Crystal; Symmetry; Case; Functional; Result; measured
orthorhombic tungsten molybdenum silicide W₂MoSi₆; #21; +4.5% [100]/[001] shear strain; PET-OMAD-S (machine-learned potential); "strain energy 10.53 meV atom⁻¹; stress in shear 5.686 GPa"; -
hexagonal SiC; #186; -; PBE; mean atomic volume 10.5 Å³/atom; SiC (R3m): volume = 10.33 Å³/atom (diffraction)